Computed values

NiRu5Ta2Ti2 (P4mm, tetragonal) by DFT-LDA (remark: doubtful: the smearing may have much effect on the result) => magnetic moment 0.00 Bohr magnetons per atom
kosmochlor (CrNaO6Si2) by r2SCAN meta-GGA => largest single-site spin moment (m_max) 2.870 Bohr magnetons; vs experiment: ordered moment 2.3 μB (for Cr)
BiCuSeO (P4/nmm) by GGA-PBE (remark: without LO-TO splitting) => highest optical phonon frequency at Γ 399 1/cm
Mn2SiWO7 (Cm) by GGA-PBEsol => length of lattice vector a 6.391 Å, lattice parameter b 8.700 Å, c-axis length 5.051 Å, theoretical density 5.225 g/cm³, mean nearest-neighbour (NN) spacing 1.776 Å, angle between the a and c axes of the conventional cell 100.9 deg
ordered In0.25Al0.75N (P3m1, trigonal) by SevenNet-l3i5 (machine-learned potential) => E_form -0.98 eV per atom
ordered CdS0.75Se0.25 (P-43m, cubic), +2% uniaxial strain along [110] by HSE06@PBE => calculated direct band gap 1.624 eV
F8MnNi3 (P2/m, monoclinic) by HSE06 hybrid DFT => magnetic moment 0.25 Bohr magnetons per atom
ringwoodite (Mg2O4Si) by GGA-PBE => length of lattice vector a 8.149 Å, theoretical density 3.454 g/cm³, mean nearest-neighbour (NN) spacing 1.797 Å; vs experiment: a = 8.082 Å (spinel), density 3.559 g/cm³ (ringwoodite (γ), single crystal)
AlInPt (F-43m, cubic) by GGA-PBEsol => length of lattice vector a 6.157 Å, theoretical density 9.589 g/cm³, mean nearest-neighbour (NN) spacing 2.666 Å
B2CdCo (Amm2, orthorhombic), at 7.5 GPa by GGA-PBEsol => length of lattice vector a 2.914 Å, lattice parameter b 2.694 Å, c-axis length 10.38 Å, theoretical density 7.862 g/cm³, mean nearest-neighbour (NN) spacing 1.996 Å, shortest center-to-vertex distance in the Cd coordination polyhedron 2.601 Å
ordered Hf0.5Ti2.5WC4 (C2/m, monoclinic) by r2SCAN meta-GGA => average DOS within approximately ±0.4 eV of the Fermi level 0.247 states/eV per atom
ordered W0.25Mo0.75S0.75Te1.25 (Pm, monoclinic), -1.6% biaxial strain in the (001) plane by r2SCAN meta-GGA (remark: doubtful) => electron band mass 0.55 m_0
CuGaSe2 (P63/mmc, hexagonal), +3% biaxial strain in the (0001) plane, other dimensions held by GGA-PBEsol => mean nearest-neighbour (NN) spacing 2.354 Å, shortest center-to-vertex distance in the Ga coordination polyhedron 2.631 Å, longest Ga bond length in the first coordination shell 2.631 Å
Ca2PtZn (Amm2, orthorhombic), +1.6% uniaxial strain along [010], other dimensions held by GGA-PBE => mean nearest-neighbour (NN) spacing 2.828 Å, shortest center-to-vertex distance in the Zn coordination polyhedron 2.570 Å, longest Zn bond length in the first coordination shell 2.570 Å
Al5Ni2 (R-3m, rhombohedral), +1.6% biaxial strain in the (0001) plane by GGA-PBEsol => average DOS within approximately ±0.2 eV of the Fermi level 0.402 states/eV per atom, energy relative to the unstrained structure 5.043 meV per atom, direction-averaged in-plane stress σip (positive for tension) 3.287 GPa
Ga2NbSc (Pmmm, orthorhombic) by GGA-PBEsol => average volume per atom 16.8 A^3/atom
S2Sb2Te (I4/mmm, tetragonal), at 2 GPa by SevenNet-0 (machine-learned potential) => average volume per atom 24.5 A^3/atom
Se2Ta (C2/m, monoclinic) by PBE+D3(BJ) => average DOS within approximately ±0.4 eV of the Fermi level 0.396 states/eV per atom
GeNiPtSi (Pmc21, orthorhombic), +2% uniaxial strain along [001] by GGA-PBEsol => average DOS within approximately ±0.2 eV of the Fermi level 0.242 states/eV per atom, energy relative to the unstrained structure 2.856 meV per atom, uniaxial stress (tension positive) 3.265 GPa
Cs2F6Mn (Fm-3m, cubic) by HSE06 hybrid DFT => magnetic moment 0.33 Bohr magnetons per atom
CdI2, atomically thin sheet, +4% biaxial strain in its plane by MACE-MPA-0 (machine-learned potential) => energy relative to the unstrained structure 14.58 meV per atom, average in-plane stress (tensile positive) 0.999 N/m
GaN2Sb (P3m1, trigonal) by GW (G₀W₀@PBE) => calculated direct band gap 1.069 eV
NaLiCl2 (R-3m) by PBE+D3(BJ) => E_form -1.99 eV per atom
beta-O2Pb by GGA-PBE => frequency of the lowest Γ-point optical mode (negative values denote imaginary frequencies) -87.12 1/cm
InO3Y (P3m1, trigonal) by MACE-MPA-0+D3(BJ) (machine-learned potential) => average volume per atom 13.2 A^3/atom; vs experiment: InO3Y (P63cm): volume 13.86 Å³/atom (diffraction)
Co6RhRu (Pmm2, orthorhombic), +5.4% shear strain between [010] and [001] by DFT-LDA => average DOS within approximately ±0.2 eV of the Fermi level 1.155 states/eV per atom, DOS spin polarization near EF -9.77 %, largest single-site spin moment (m_max) 1.688 Bohr magnetons
perovskite F3KZn (Pm-3m, cubic), -2% uniaxial strain along [001] by HSE06@PBE => calculated electronic band gap 6.26 eV
Bi2FeNiO8 (Imm2, orthorhombic) by PBE+U => length of lattice vector a 6.801 Å, lattice parameter b 6.861 Å, c-axis length 6.451 Å
HgZn3S4 (Pm), at 4.5 GPa by PW91 => calculated electronic band gap 1.34 eV
Sr2SbNbO6 (Pmm2) by GGA-PBE => average DOS within approximately ±0.2 eV of the Fermi level 0.296 states/eV per atom
LaNaO6Sn2 (Fm-3m, cubic), at 2.5 GPa by HSE06@PBE => calculated electronic band gap 3.67 eV
ZnSnO2 (P4mm) by HSE06@PBE => calculated electronic band gap 2.18 eV